crystal  symmetry  case  theory  V/N [Å3/atom]  experiment
Fe$_3$Pt  P4/mmm, tetragonal  -  DFT (r2SCAN)  13.1  Fe3Pt (Pm-3m): volume = 12.97 Å³/atom (diffraction)
barium metatantalate  Fm$\bar{3}$m, cubic  -  DFT (r2SCAN)  14.1  -
In2Si2O7  Pnma  -  r2SCANh  11.6  In2Si2O7 (C2/m): volume = 11.89 Å³/atom (300 K, diffraction)
SrLa$_2$Be$_2$P$_4$ON$_{10}$  P4bm, tetragonal  -  DFT (r2SCAN)  11.6  -
Sb$_4$O$_4$BrF$_3$  P2$_1$/m, monoclinic  -  r2SCAN+rVV10  18.4  -
Pd$_3$Pt$_5$Se$_8$  Pm, monoclinic  -  hybrid DFT (HSE06)  19.7  -
zinc silicate  Fddd, orthorhombic  -  DFT (r2SCAN)  10.6  Zn2SiO4 (R-3): volume = 12.42 Å³/atom (diffraction)
antimony triselenide  P$\bar{3}$m1, trigonal  -  r2SCAN+rVV10  27.7  Sb2Se3 (Pnma): volume = 26.92 Å³/atom (diffraction)
NaSnB$_6$  Cmce, orthorhombic  -  DFT (r2SCAN)  10.7  -
lead metaniobate  P$\bar{3}$, trigonal  -  DFT (r2SCAN)  14.5  PbNb2O6 (R3m): volume = 13.62 Å³/atom (diffraction)
InP$_2$N$_4$  P$\bar{6}$2m, hexagonal  -  hybrid DFT (HSE06)  13.8  -
Ba$_{10}$ThTe$_{24}$  P422, tetragonal  -  r2SCAN+rVV10  38.5  -
NiTaN$_2$  C2/m, monoclinic  -  DFT (r2SCAN)  12.2  -
Ti$_3$Nb$_2$CN$_4$  P$\bar{3}$m1, trigonal  -  DFT (r2SCAN)  10.1  -
PrAu3Tl2  P63/mmc  -  DFT-PBEsol  22.4  -
Cs$_2$Cd$_3$Te$_4$  P4$_2$/mcm, tetragonal  -  r2SCAN+rVV10  37.4  Cs2Cd3Te4 (Ibam): volume = 37.08 Å³/atom (diffraction)
silicon dioxide  I$\bar{4}$2d, tetragonal  -  DFT (r2SCAN)  14.9  SiO2 (P3221): volume = 12.56 Å³/atom (298 K, diffraction)
Cu$_4$Au$_2$Be$_2$Te$_3$  P$\bar{4}$m2, tetragonal  -  DFT (r2SCAN)  18.7  -
HfTi3N  Pmn21  -  DFT (r2SCAN)  15.6  -
TiGeO$_4$  Cmmm, orthorhombic  -  r2SCAN+rVV10  9.8  -
Sc$_2$Si$_2$Se  P$\bar{6}$m2, hexagonal  -  DFT (r2SCAN)  18.7  -
CaNi8F24  Pm-3  -  DFT (r2SCAN)  11.7  -
ZnAl2S4  I-4  -  hybrid DFT (HSE06)  21.1  ZnAl2S4 (Fd-3m): volume = 17.88 Å³/atom (diffraction)
Be5Se4S  I-4m2  -  r2SCAN+rVV10  16.5  -
GaTiSbO$_6$  P4$_2$nm, tetragonal  -  r2SCAN+U  10.7  -
BiBO  P2$_1$, monoclinic  non-spin-polarized  DFT (r2SCAN)  8.9  BiB3O6 (C2): volume = 11.13 Å³/atom (diffraction)
ZnGaBO4  R3  -  DFT (r2SCAN)  10.6  -
Cs$_2$GeICl$_3$  Pnma, orthorhombic  -  DFT (r2SCAN)  39.1  -
InP$_8$N$_{14}$  Pmm2, orthorhombic  -  hybrid DFT (HSE06)  12.9  -
Y$_2$SnS$_4$  R$\bar{3}$m, rhombohedral  -  DFT (r2SCAN)  26.1  -
Ca$_6$La$_6$ScAl$_{12}$Hf$_6$SbO$_{48}$  R$\bar{3}$, rhombohedral  -  r2SCANh  12.6  -
yttrium scandate  Pnma, orthorhombic  -  DFT (r2SCAN)  12.2  -